Calculated properties

Formula, Symmetry, Case, experiment, Method, Remark, WF [eV]
Ag, Fm-3m, "(111) surface, 21.5 Å film", "work function = 4.5 eV (single crystal, (111) face, 298 K, UPS secondary electron cutoff)", DFT (LDA), -, 4.81
Sn3H, -, "sheet, outermost H replaced by F", -, DFT-PBE, -, 7.00
CoCuAl2, P4/mmm, "(110) surface, film 12.2 angstroms in thickness", -, DFT-r2SCAN, doubtful, 4.73
TaWC, P3m1, "(11-20) surface, film 4.6 angstroms in thickness", -, DFT-PBEsol, -, 3.88
PdNi3Si4, P2_1/m, "(010) surface, film 3.4 angstroms in thickness", -, DFT-r2SCAN, -, 4.58
α-titanium, P6_3/mmc, "(10-10) surface, film 5.1 angstroms in thickness", Ti (P63/mmc): work function = 4.3 eV (typical literature value), DFT-PBEsol, -, 4.04
LiGeSi, R3m, "(11-20) surface, film 11.6 angstroms in thickness", -, PBEsol+D3(BJ)+SOC, -, 4.27
carbon, Fmmm, "sheet, layer count 2", "C (graphene): work function = 4.5 eV (monolayer, undoped)", rVV10, doubtful, 4.27
KNi2S2, I4/mmm, "(101) surface, film 3.7 angstroms in thickness", -, DFT-r2SCAN, -, 4.33
Ru2CoPtAl4, P4/mmm, "(110) surface, film 6.3 angstroms in thickness", -, DFT-r2SCAN, -, 4.85
indium antimonide, -, "(100) film, around 14 angstroms thick, outermost antimony swapped out for bismuth", -, PBE+D3(BJ), -, 4.25
RuAl2, I4/mmm, "(110) surface, 13.3 Å film", -, SCAN, -, 4.51
In6Al, C2/m, "(100) surface, 17.5 Å film", -, DFT-r2SCAN, -, 3.98
Si2CGe, R3m, "(11-20) surface, film 5.0 angstroms in thickness", -, DFT-PBEsol, -, 4.88
delta-tungsten mononitride, -, "(11-20) surface, film 11.5 angstroms in thickness", WN (phase not stated): work function = 5 eV, DFT-PBE, -, 4.47
PbSi3C3Sn, -, sheet, -, DFT-r2SCAN, doubtful, 4.74
WVS4, C2/m, "sheet, 1L", -, r2SCAN+D3(BJ)-ATM, -, 5.98
ScBC, P6_3/mmc, "(11-20) surface, film 4.4 angstroms in thickness", -, DFT-PBEsol, -, 3.42
germanium arsenide, I4mm, "(100) surface, film 13.1 angstroms in thickness", -, WC, -, 4.85
WMoSi4, C2/m, "(100) surface, 11.8 Å film", -, DFT-PBEsol, -, 4.58
ruthenium, -, "(0001) film, around 9 angstroms thick, outermost ruthenium swapped out for rhodium", -, DFT-PBE, -, 5.11
PdPb4, Ccce, "(110) surface, 11.8 Å film", -, DFT-PBEsol, -, 3.90
MnP-type iridium monosilicide, -, "(001) surface, film 6.3 angstroms in thickness", IrSi (Pnma): work function = 5.08 eV (photoemission in UHV), revPBE, -, 4.72
Ni2Ga3, P-3m1, "(0001) surface, 14.8 Å film", -, rSCAN, -, 4.68